DFT results

Q: What does EAM (force field) give for tetragonal Ta3Mo (P4/mmm) ((001) biaxial strain, ε = -0.75%)?
A: The volume is 17.2 Å³ per atom.

Task: estimate the LDA result for layered perovskite KLaTiO4 (under 7.5 GPa).
Answer: volume 12.8 Å³ per atom
As measured, KLaTiO4 (P4/nmm) at ambient pressure has a volume of 14.20 Å³/atom (298 K, diffraction).

Q: What does PBEsol give for hexagonal Ti6AlSiC4 (P-6m2) ((0001) biaxial strain, ε = +1%)?
A: The volume is 12.3 Å³ per atom.

Task: estimate the PET-OMAD-S (machine-learned potential) result for cubic yttrium oxide ((001) biaxial strain, ε = -1%).
Answer: volume 14.5 Å³ per atom
Experiment gives unstrained Y2O3 (Ia-3) a volume of 14.89 Å³/atom (diffraction).

Task: estimate the PBEsol result for Ti5Al2C3 MAX phase (+1% [1-100] uniaxial strain).
Answer: volume 13.0 Å³ per atom

Task: estimate the SevenNet-0 (machine-learned potential) result for orthorhombic KThCuS3 (Cmcm).
Answer: volume 25.5 Å³ per atom

Q: What does PBEsol give for VWSi4 (Cmmm) (-0.5% uniaxial strain along [100])?
A: The volume is 12.9 Å³ per atom.

Q: What does PET-OMat-S (machine-learned potential) give for W7Nb (P-4m2)?
A: The volume is 16.7 Å³ per atom.